{"compound": "Pd1 Sc2 Si2", "space_group": "C2/m", "method": "PBEsol", "remark": "without LO-TO splitting", "highest-frequency Γ mode without LO–TO splitting [1/cm]": 426}
{"compound": "Co2Ni2CuAl5", "space_group": "P2/m", "method": "EAM (force field)", "polycrystalline shear modulus in the Voigt-Reuss-Hill approximation [GPa]": 22.08, "E_VRH [GPa]": 61.66, "Poisson's ratio (Voigt–Reuss–Hill average)": 0.396, "longitudinal acoustic velocity (polycrystalline average) [km s⁻¹]": 4.862, "shear sound speed (polycrystalline) [km s⁻¹]": 2.018, "Debye temperature (elastic) [K]": 287.0}
{"compound": "Al1 Ga2 In3 P3 Sb3", "space_group": "P31m", "method": "PET-MAD-S 1.6 (machine-learned potential)", "lowest ω_opt(Γ) (< 0 if imaginary) [1/cm]": 52.82}
{"compound": "Al1 Ca2 Li1 Se4", "space_group": "I-4", "method": "r2SCAN", "volume [Å³/atom]": 28.7}
{"compound": "SnSe2", "space_group": "P-3m1", "system": "on the lattice of SnS2", "method": "rev-vdW-DF2", "lowest ω_opt(Γ) (< 0 if imaginary) [1/cm]": 134.6}
{"compound": "Ir1 Mn4 Ta5", "space_group": "P4/mmm", "method": "PBEsol", "lowest ω_opt(Γ) (< 0 if imaginary) [1/cm]": 40.49}
{"compound": "TiNi5As", "space_group": "P4/mmm", "method": "LDA", "calculated VBM–CBM gap [eV]": 0.00}
{"compound": "bcc molybdenum", "system": "biaxial ε_∥ = -2.25%, (111) plane", "method": "r2SCAN-L", "volume [Å³/atom]": 15.5, "measured": "unstrained Mo (Im-3m): volume 15.59 Å³/atom (diffraction)"}
{"compound": "Au1 Fe1 Ti4", "space_group": "P4/mmm", "method": "SevenNet-0 (machine-learned potential)", "lowest ω_opt(Γ) (< 0 if imaginary) [1/cm]": 51.60}
{"compound": "C6H4Br2S", "space_group": "P21/c", "method": "SG4", "remark": "doubtful", "CBM effective mass [m_0]": 6.06}
{"compound": "C2H6Zn", "space_group": "P21/c", "system": "using the C2H6Cd cell parameters", "method": "optB88-vdW", "calculated smallest valence-to-conduction band gap at the same k-point [eV]": 4.282}
{"compound": "CaZnPH", "space_group": "R-3m", "method": "r2SCAN", "calculated smallest valence-to-conduction band gap at the same k-point [eV]": 2.473}
{"compound": "Sc1 Sn4 Ti1 Zr4", "space_group": "P4/m", "method": "r2SCAN+SOC", "electronic density of states near the Fermi level (within about 0.2 eV) [states/eV per atom]": 0.887}
{"compound": "Ac2NOCl", "space_group": "P3m1", "method": "SevenNet-l3i5 (machine-learned potential)", "bulk modulus [GPa]": 37}
{"compound": "In2 Mg1 Pd4 Sm1", "space_group": "R-3m", "method": "PBEsol+SOC", "net spin moment [μB per atom]": 0.70}
{"compound": "La1 Zn5", "space_group": "F-43m", "method": "r2SCAN", "volume [Å³/atom]": 18.4, "measured": "La1 Zn5 (P6/mmm): volume 18.36 Å³/atom (296 K, diffraction)"}